First-principles data

Compound & Space group & Functional & Result & experiment \\
\hline
CsF₅Hf & Pnma, No. 62 & r2SCAN meta-GGA & electronic permittivity 2.10; lowest optical vibration at Γ -45 cm⁻¹; highest vibration at Γ, with the longitudinal shift 642 cm⁻¹ & - \\
BaAgCu3Se3 & Cmcm & HSE06 hybrid DFT & theoretical least direct gap 1.79 eV & - \\
Br₂Cl₂GePb & P1, No. 1 & rev-vdW-DF2 & theoretical least direct gap 2.76 eV & - \\
Os₂Zr & Fd3̄m, No. 227 & r2SCAN meta-GGA & volume 17 Å³ per atom & Os2Zr (P63/mmc): volume 16.57 Å³/atom (diffraction) \\
BaH₃Pd & I4/mcm, No. 140 & r2SCAN meta-GGA & formation energy -0.6 eV per atom & - \\
BiCdIO₂ & Cmcm, No. 63 & HSE06 hybrid DFT & theoretical band gap 2.4 eV & BiCdIO2 (alloy, I4/mmm): band gap 2.52 eV (nanostructure, optical absorption edge) \\
Ga₂NaRh₃ & P6/mmm, No. 191 & r2SCAN meta-GGA & volume 17 Å³ per atom & - \\
O₆Sr₂TeZn & C2/m, No. 12 & HSE06 hybrid DFT & theoretical band gap 3.6 eV & band gap 4.14 eV (powder, 298 K, diffuse reflectance) \\